Computed values

Q: What does LDA give for AlGa$_2$AsSb$_2$ (space group No. 156)?
A: The formation enthalpy is -0.21 eV per atom.

Q: What does GGA-PBE give for NiHfSi (space group No. 216)?
A: The formation enthalpy is -0.79 eV per atom.

Task: estimate the PBE+D3(BJ) result for Sb2SSeTe (space group R3m).
Answer: formation enthalpy -0.21 eV per atom

Q: What does MACE-MPA-0 (machine-learned potential) give for Ge2SSe (space group C2/m)?
A: The formation enthalpy is -0.21 eV per atom.

Experiment gives CuTi (P4/nmm) a formation enthalpy of -19.2 kJ/mol, or -0.0995 eV/atom (powder, high-temperature calorimetry).
Task: estimate the GGA-PBEsol result for CuTi (space group No. 187) (remark: doubtful: it includes the strain energy of another functional's geometry).
Answer: formation enthalpy 0.11 eV per atom

Task: estimate the MACE-MPA-0 (machine-learned potential) result for MgSnO$_3$ (magnesium metastannate) (space group No. 62).
Answer: formation enthalpy -2.17 eV per atom

Task: estimate the r2SCAN+rVV10 result for In$_2$AuCo (space group No. 65) (remark: doubtful: it includes the strain energy of another functional's geometry).
Answer: formation enthalpy -0.01 eV per atom

Q: What does r²SCAN give for RuMoTi$_2$ (space group No. 10) (remark: doubtful: it includes the strain energy of another functional's geometry)?
A: The formation enthalpy is -0.28 eV per atom.

Q: What does GGA-PBE give for Co$_3$TiO$_6$ (space group No. 146)?
A: The formation enthalpy is -1.56 eV per atom.

Task: estimate the r²SCAN result for MoWS$_3$O (space group No. 74).
Answer: formation enthalpy -0.75 eV per atom

Task: estimate the revPBE result for AgLaO$_3$ (space group No. 221).
Answer: formation enthalpy -1.39 eV per atom

Task: estimate the GGA-PBE result for Fe3PtPd2 (space group P4/mmm).
Answer: formation enthalpy -0.12 eV per atom

Q: What does revPBE give for BiIn$_2$Au$_2$ (space group No. 156) (remark: doubtful: it includes the strain energy of another functional's geometry)?
A: The formation enthalpy is -0.13 eV per atom.

Q: What does MACE-MPA-0+D3(BJ) (machine-learned potential) give for Sn$_2$LaLiO$_6$ (space group No. 225)?
A: The formation enthalpy is -2.22 eV per atom.

Task: estimate the GGA-PBE result for ZnCdS2 (space group P4/mmm).
Answer: formation enthalpy -0.51 eV per atom

Task: estimate the GGA-PBEsol result for CuNiCo$_2$ (space group No. 8).
Answer: formation enthalpy 0.08 eV per atom